Simulation summary

Au (I4/mmm)
functional: DFT-PBEsol
volume: 17.1 Å³/atom
experiment: Au (Fm-3m): volume = 16.96 Å³/atom (diffraction)

cubic lanthanum gallate
functional: MACE-MPA-0 (machine-learned potential)
formation energy: -2.78 eV/atom

anatase titania (#141)
functional: DFT-PBEsol
highest zone-centre vibration of the computed cell: 621.4 cm⁻¹

MoSeTe, sheet, two layers, turned 180°, Se over Mo
functional: DFT-PBEsol
remark: doubtful
electron affinity: 3.53 eV

monoclinic CPbSiSn (#6), (4,4) superlattice
functional: DFT-r2SCAN
calculated band gap: 0.00 eV

InTe, sheet, two layers, parallel, Te over a hollow
functional: PBE+D3(BJ)
lattice constant a: 4.298 Å
mean distance to the nearest neighbour: 2.815 Å
height between the outermost atoms: 14.29 Å
spacing of the two layers' centres: 8.703 Å

trigonal CNNbTa (#156), (4,4) superlattice
functional: DFT-PBEsol
density: 11.65 g/cm³
mean distance to the nearest neighbour: 2.186 Å
lattice constant a: 3.017 Å
lattice constant c: 21.69 Å
mean distance from N to its 6 nearest neighbours: 2.219 Å
mean distance from C to its 6 nearest neighbours: 2.196 Å

thallous oxide (Tl2O), freestanding sheet, bilayer, parallel stacking, Tl over O
functional: SCAN
calculated smallest direct gap: 1.017 eV

orthorhombic GePd2Si (#26), (1,1) superlattice
functional: DFT-PBE
formation energy: -0.48 eV/atom

orthorhombic AgMo2Ni (#25)
functional: EAM (force field)
volume: 16.0 Å³/atom

GaSe, sheet, two layers, turned 180°, Se over Se
functional: r2SCAN+D3(BJ)
electron affinity: 3.61 eV

tetragonal CeHfO4 (#123), (1,1) superlattice
functional: DFT-PBEsol
formation energy: -3.45 eV/atom

tungsten diselenide (WSe2), freestanding sheet
functional: PW91
ionization energy: 5.04 eV

Ba2SnGeO6 (P4/mmm), 1 + 1 superlattice
functional: DFT-PBE
volume: 14.0 Å³/atom

SbScSe2Te, freestanding sheet, parallel bilayer, Te over a deeper Se site of the adjacent layer
functional: PBE+D3(BJ)
remark: doubtful
work function: 3.83 eV

tetragonal FeRuScTa (#99)
functional: SevenNet-l3i5 (machine-learned potential)
volume: 15.5 Å³/atom

MgZnCd2Te4 (P-4m2), 2 + 2 superlattice
functional: DFT-PBE
remark: doubtful: it includes the strain energy of another functional's geometry
formation energy: -0.54 eV/atom

trigonal AsCd2I2Mn2P (#156), (2,2) superlattice
functional: DFT (LDA)
remark: doubtful: differences from other cells or methods may come from unequal k-meshes, smearings or other settings
density of states within about 0.4 eV of the Fermi level: 0.551 states/eV per atom
spin polarisation near the Fermi level: -17.33 %
largest spin moment on one atom: 3.784 μB

HfZrS2TeSe (P3m1), 4 + 4 superlattice
functional: PBE+D3(BJ)
density: 6.241 g/cm³
mean distance to the nearest neighbour: 2.623 Å
lattice constant a: 3.699 Å
lattice constant c: 48.54 Å
mean distance from Hf to its 3 nearest neighbours: 2.538 Å
mean distance from Zr to its 3 nearest neighbours: 2.543 Å

titanium diselenide (TiSe2), freestanding sheet, 2L, θ = 180°, Se aligned over a deeper Se atom
functional: DFT-r2SCAN
work function: 5.42 eV

monoclinic Be4Br6ClI (#6), (1,1) superlattice
functional: r2SCAN+D3(BJ)
remark: doubtful
hole mass (harmonic mean over directions): 3.631 m_e

monoclinic GeNiPtRu2Si3 (#6), (1,1) superlattice
functional: DFT-PBE
mean distance from Pt to its 6 nearest neighbours: 2.515 Å
mean distance from Ni to its 6 nearest neighbours: 2.459 Å

orthorhombic GePdPtSi (#26), (1,1) superlattice
functional: DFT-PBE
formation energy: -0.51 eV/atom

cubic STO
functional: DFT-PBE
remark: doubtful
hole mass (harmonic mean over directions): 1.140 m_e